A (010)-oriented surface of W$_{3}$GeSi$_{5}$ (space group Fmm2, orthorhombic) (13.8 Å thick layer) was studied in r²SCAN, where its E$_{vac}$ − E$_{F}$ equals 4.29 eV.
Within GGA-PBE, a free-standing 2D crystal of ordered Sb$_{2}$Te$_{1.75}$S$_{1.25}$ (remark: doubtful) is found to have an EA of 4.31 eV.
ordered Sc$_{0.6}$Al$_{0.1}$In$_{0.3}$N (space group Pm, monoclinic) was studied in GGA-PBEsol, where its mass density equals 5.720 g/cc, its average nearest-neighbor distance equals 2.209 Å, its unit-cell parameter a equals 5.537 Å, its length of lattice vector b equals 3.196 Å, its cell parameter along the c axis equals 12.95 Å and its angle β between the conventional lattice vectors a and c equals 98.05 degrees.
Cr substituting for Mo (site 1 of 3) in WMo3S5Se3 (space group Cm) (1 in 6) was studied in r2SCAN+rVV10 (remark: doubtful), where its energy of substitution equals 1.12 eV.
BeZn$_{2}$Te$_{3}$ (space group Imm2, orthorhombic) was studied in GGA-PBEsol, where its volume per atom equals 25.8 A^3/atom.
A (001)-oriented surface of Hf$_{2}$TiN$_{3}$ (space group I4/mmm, tetragonal) (6.7 Å thick layer) was studied in GGA-PBEsol (remark: doubtful: it includes the strain energy of another functional's geometry), where its γ$_{surf}$ equals 1.59 J/m^2.
Within GGA-PBEsol, Ga$_{2}$AlAsN$_{2}$ (space group Pm, monoclinic) (remark: doubtful: the result may have an error that comes from the set-up or the analysis) is found to have a mean N–neighbor distance (4 nearest neighbors) of 2.027 Å.
Within PBE+D3(BJ), a free-standing 2D crystal of ordered MoTe$_{0.5}$S$_{1.5}$ (space group Cm, monoclinic) (2-layer stack) (remark: doubtful) is found to have a valence band maximum below the vacuum level of 4.11 eV.
Within LDA, a Si$_\text{Al}$ center (site 1 of 2) in InGaAlP$_{3}$ (space group P3m1, trigonal) (substituted fraction x = 1/6) is found to have an energy of substitution of 1.84 eV.
Within GGA-PBEsol, a F$_\text{O}$ center (next to 5 Li and 1 Mo) in Li$_{6}$GeMoO$_{8}$ (space group P2, monoclinic) (12.5% F doping) is found to have a total magnetization of the cell of 1 Bohr magnetons and a maximum spin magnetic moment on a single atom of 0.768 Bohr magnetons.
A (001)-oriented surface of FeSi-type PtAl (9.7 Å thick layer) was studied in PW91, where its N(E) within ~0.2 eV of E$_{F}$ equals 0.327 states/eV per atom.
An In$_\text{Hf}$ center (site 2 of 2) in ordered HfGe$_{0.5}$Si$_{0.5}$O$_{4}$ (space group C2, monoclinic) (substituted fraction x = 1/4) was studied in BLYP, where its total magnetization of the cell equals 0.999 Bohr magnetons and its maximum spin magnetic moment on a single atom equals 0.084 Bohr magnetons.
Within PBE+D3(BJ), a (0001)-oriented surface of tellurium-I (17.9 Å thick layer) (remark: doubtful: so small a gap may close between the k-points) is found to have a calculated band gap of 0.10 eV. When bulk Te (P3221) is measured, the band gap is 0.33 eV.
Within PBE+D3(BJ), Cd$_{2}$Zr$_{2}$P$_{3}$Cl$_{3}$ (space group C2/m, monoclinic) is found to have a volume per atom of 22.5 A^3/atom.
Within GGA-PBEsol, a (110)-oriented surface of tetragonal zircon bismuth vanadate (space group I4$_{1}$/amd, tetragonal) (5.2 Å thick layer) is found to have a γ$_{surf}$ of 0.46 J/m^2.
Within MACE-MPA-0 (machine-learned potential), a Sb$_\text{Nb}$ center in Ta$_{2}$NbN$_{3}$ (space group P-62m, hexagonal) (substituted fraction x = 1/6) is found to have an energy of substitution of 5.64 eV.